First-principles data

Task: estimate the PET-OMat-S (machine-learned potential) result for ScRe2SiC [Cmcm].
Answer: isotropic shear modulus μ (Hill approximation) 58.30 GPa, E_VRH 160.0 GPa, Poisson's ratio νH in the Hill approximation 0.372, polycrystalline longitudinal sound velocity 5.326 km s⁻¹, S-wave velocity of the polycrystalline material 2.406 km s⁻¹ and Debye temperature ΘD from the average sound velocity 326.9 K

Task: estimate the PBE+U result for Sr5Fe2IrO10 [I4/mmm].
Answer: formation enthalpy -2.34 eV per atom

Q: What does LDA give for monoclinic Bi2Ni3Sn2 [Cm, monoclinic] (at 9 GPa)?
A: The D(E) averaged from about 0.2 eV below to about 0.2 eV above EF is 0.395 states/eV per atom.

Task: estimate the r2SCAN result for tetragonal Ruddlesden-Popper Hf2O7Sr3 (at 1.5 GPa).
Answer: electron band mass 0.51 m_e

Task: estimate the r2SCAN+SOC result for Ta6NbC7 [Immm] (+2% biaxial strain in the (010) plane).
Answer: D(E) averaged from about 0.4 eV below to about 0.4 eV above EF 0.323 states/eV per atom

Task: estimate the optB88-vdW result for hexagonal tungsten dioxide [P63/mmc, hexagonal].
Answer: cell volume per atom 11.5 Å³ per atom
In the lab, WO2 (P21/c) shows a volume of 11.09 Å³/atom (diffraction).

Task: estimate the PBEsol result for tetragonal Ru2TiW [P4/mmm, tetragonal].
Answer: D(E) averaged from about 0.2 eV below to about 0.2 eV above EF 0.715 states/eV per atom, Fermi velocity averaged over the Fermi surface 4.513 10⁵ m/s, isotropic shear modulus μ (Hill approximation) 113.0 GPa, E_VRH 298.7 GPa, stiffness matrix element C11 473.2 GPa and stiffness matrix element C12 143.0 GPa

Q: What does r2SCAN give for monoclinic C5Ti6 [C2/m, monoclinic]?
A: The crystallographic density Dx is 4.705 g/cm^3, the average nearest-neighbour interatomic distance is 2.086 Å, the a-axis lattice constant is 5.323 Å, the cell length b is 9.191 Å, the lattice constant c is 5.318 Å and the lattice angle β of the conventional cell is 109.6 deg.

Task: estimate the WC result for rhombohedral AgAsINi [R3m, rhombohedral].
Answer: D(E) averaged from about 0.2 eV below to about 0.2 eV above EF 0.652 states/eV per atom and Fermi velocity averaged over the Fermi surface 3.752 10⁵ m/s

Q: What does PBE give for tetragonal zinc tin arsenide [P-4m2, tetragonal]?
A: The crystallographic density Dx is 5.294 g/cm^3, the average nearest-neighbour interatomic distance is 2.531 Å, the a-axis lattice constant is 4.215 Å, the lattice constant c is 5.897 Å and the minimum distance from Sn to any other atom is 2.662 Å.
In experiments on ZnSnAs2 (chalcopyrite, I-42d), the density is 5.53 g/cm³ (pycnometric).

Q: What does r2SCAN give for monoclinic C5GeSi4Sn2 [Pm, monoclinic]?
A: The d_min(Sn–first shell) is 2.119 Å and the maximum first-shell bond length around tin is 2.431 Å.

Task: estimate the PBE+D3(BJ) result for hexagonal ordered W0.5Mo0.5STe [P-6m2, hexagonal] (+3% biaxial strain in the (0001) plane).
Answer: cell volume per atom 21.4 Å³ per atom

Task: estimate the PBE result for Ba2PbMoO6 [P4/mmm].
Answer: formation enthalpy -2.02 eV per atom

Task: estimate the LDA result for trigonal ordered In0.5Al0.5N [P3m1, trigonal].
Answer: cell volume per atom 12.6 Å³ per atom

Q: What does r2SCAN give for tetragonal LuTe2Tl [I4/mcm, tetragonal]?
A: The softest optical mode frequency at q = 0 (negative if unstable) is 14.70 cm^-1.

Task: estimate the PBE result for tetragonal GeSb2Se4 [I-4m2, tetragonal] (at 1 GPa).
Answer: a-axis lattice constant 5.700 Å, lattice constant c 11.24 Å, crystallographic density Dx 5.746 g/cm^3, average nearest-neighbour interatomic distance 2.819 Å, d_min(Se–first shell) 2.779 Å and maximum first-shell bond length around selenium 2.853 Å

Q: What does PBE give for an atomically thin sheet of IInTe (+3% uniaxial strain along a shortest lattice vector, other dimensions held)?
A: The calculated smallest direct gap is 1.879 eV.

Task: estimate the r2SCAN result for cubic AlCoGa [F-43m, cubic].
Answer: D(E) averaged from about 0.2 eV below to about 0.2 eV above EF 0.634 states/eV per atom, Fermi velocity averaged over the Fermi surface 5.755 10⁵ m/s, isotropic shear modulus μ (Hill approximation) 50.13 GPa, E_VRH 133.3 GPa, stiffness matrix element C11 195.0 GPa and stiffness matrix element C12 98.41 GPa

Q: What does HSE06@PBE give for tetragonal GeSi5 [I-4m2, tetragonal] (-1.5% biaxial strain in the (001) plane)?
A: The calculated smallest direct gap is 1.270 eV.

Task: estimate the r2SCAN result for smithsonite (zinc carbonate) (-0.8% biaxial strain in the (0001) plane).
Answer: lattice strain Δd/d0 of the (0001) planes 0.820 %

Q: What does SevenNet-l3i5 (machine-learned potential) give for trigonal AlGa3In2P6 [P3m1, trigonal]?
A: The stiffness matrix element C44 is 31.51 GPa, the Poisson's ratio νH in the Hill approximation is 0.262, the empirically predicted hardness HV is 5.387 GPa, the polycrystalline longitudinal sound velocity is 5.260 km s⁻¹, the S-wave velocity of the polycrystalline material is 2.989 km s⁻¹ and the Debye temperature ΘD from the average sound velocity is 350.0 K.

Task: estimate the PET-OMat-S+D3(BJ) (machine-learned potential) result for trigonal magnesium tin nitride [P3m1, trigonal].
Answer: isotropic shear modulus μ (Hill approximation) 60.13 GPa, E_VRH 154.6 GPa, stiffness matrix element C11 221.5 GPa, stiffness matrix element C12 93.46 GPa, stiffness matrix element C13 63.28 GPa and stiffness matrix element C33 201.0 GPa

Task: estimate the PBEsol result for monoclinic Bi2I3P3Sb2 [Cm, monoclinic].
Answer: cell volume per atom 30.5 Å³ per atom

Task: estimate the PBE result for monoclinic Ge2NiPdSi4 [Pm, monoclinic].
Answer: crystallographic density Dx 5.207 g/cm^3, average nearest-neighbour interatomic distance 2.386 Å, a-axis lattice constant 5.480 Å, cell length b 3.481 Å, lattice constant c 7.067 Å and lattice angle β of the conventional cell 90.41 deg

Q: What does PET-OMat-S (machine-learned potential) give for trigonal AlAsBSb [P3m1, trigonal]?
A: The cell volume per atom is 20.7 Å³ per atom.

Task: estimate the MACE-MPA-0 (machine-learned potential) result for monoclinic Si4VZr [P2, monoclinic].
Answer: softest optical mode frequency at q = 0 (negative if unstable) 128.7 cm^-1

Task: estimate the PBE result for an atomically thin sheet of MoO6Re.
Answer: total DOS at the Fermi energy 0.205 states/eV per atom

Q: What does PBEsol give for rhombohedral AgBiO2 [R-3m, rhombohedral]?
A: The calculated smallest direct gap is 2.001 eV.

Task: estimate the MACE-MPA-0 (machine-learned potential) result for monoclinic GeO6Si2 [C2, monoclinic] (+2.4% uniaxial strain along [001]).
Answer: strain energy per atom 2.245 meV per atom and longitudinal stress in uniaxial tension (+) or compression (−) 2.198 GPa

Task: estimate the MACE-MPA-0 (machine-learned potential) result for Sc3InGa2N6 [Cm].
Answer: compression modulus 195 GPa

Q: What does r2SCAN give for orthorhombic Al2Ge2LaRb [Pmm2, orthorhombic] (remark: doubtful: it includes the strain energy of another functional's geometry)?
A: The formation enthalpy is -0.35 eV per atom.

Task: estimate the r2SCAN+rVV10 result for tetragonal ordered Sn0.5Ge0.5Te [P4mm, tetragonal].
Answer: D(E) averaged from about 0.2 eV below to about 0.2 eV above EF 0.340 states/eV per atom and Fermi velocity averaged over the Fermi surface 4.996 10⁵ m/s